When trigonal Mg13ZnSe14 [P3m1] (gap: G0W0, wavelength: 589, thickness: 500) is calculated with r2SCAN with independent particles and G0W0's gap, the spread of the onset of absorption between polarisations is 0.56 eV, the absorption coefficient at 589 nm is 0.00 per μm, the limiting solar efficiency of a film 500 nm thick is 6.0 % and the electronic permittivity by independent particles is 5.48.
When rhombohedral InSe [R3m] is calculated with r2SCAN with independent particles and HSE06's gap, the spread of the onset of absorption between polarisations is 1.28 eV, the electronic permittivity by independent particles is 7.79, the limiting solar efficiency of a film 500 nm thick is 27.4 % and the absorption coefficient at 589 nm is 2.56 per μm. Experiment gives it an electronic permittivity of 7.4 (in the basal plane).
We ran r2SCAN+U with independent particles and HSE06's gap on orthorhombic YMoO3 [Pnma] (gap: HSE06, wavelength: 633, thickness: 200) and found that its spread of the onset of absorption between polarisations is 0.07 eV, its absorption coefficient at 633 nm is 0.00 per μm, its limiting solar efficiency of a film 200 nm thick is 2.8 %, its electronic permittivity by independent particles is 5.12 and its Abbe number is 16.4.
When monoclinic LiMg6Ga2AlTe9 [P2/c] is calculated with r2SCAN+rVV10 with independent particles and HSE06's gap, the spread of the onset of absorption between polarisations is 1.13 eV, the electronic permittivity by independent particles is 6.28, the limiting solar efficiency of a film 500 nm thick is 23.6 % and the absorption coefficient at 589 nm is 2.76 per μm.
We ran r2SCAN with independent particles and HSE06's gap on monoclinic Sc2WO6 [P2/c] (gap: HSE06, wavelength: 589, thickness: 500) and found that its spread of the onset of absorption between polarisations is 0.14 eV, its absorption coefficient at 589 nm is 0.00 per μm, its limiting solar efficiency of a film 500 nm thick is 0.0 %, its electronic permittivity by independent particles is 4.90 and its Abbe number is 27.9.
We ran r2SCAN+U with independent particles and r2SCAN+U's gap on monoclinic NbMoO4 [P2/c] and found that its spread of the onset of absorption between polarisations is 0.26 eV, its electronic permittivity by independent particles is 6.17, its absorption coefficient at 589 nm is 0.00 per μm and its limiting solar efficiency of a film 30 nm thick is 5.6 %.
When triclinic CoOs2As6 [P-1] (gap: HSE06, wavelength: 248, thickness: 500) is calculated with r2SCAN with independent particles and HSE06's gap, the spread of the onset of absorption between polarisations is 0.14 eV, the absorption coefficient at 248 nm is 165.49 per μm, the limiting solar efficiency of a film 500 nm thick is 24.5 % and the electronic permittivity by independent particles is 18.38.
We ran r2SCAN+rVV10 with independent particles and HSE06's gap on tetragonal DySF [P4/nmm] and found that its spread of the onset of absorption between polarisations is 1.20 eV, its electronic permittivity by independent particles is 5.40, its limiting solar efficiency of a film 500 nm thick is 9.9 % and its absorption coefficient at 589 nm is 0.00 per μm.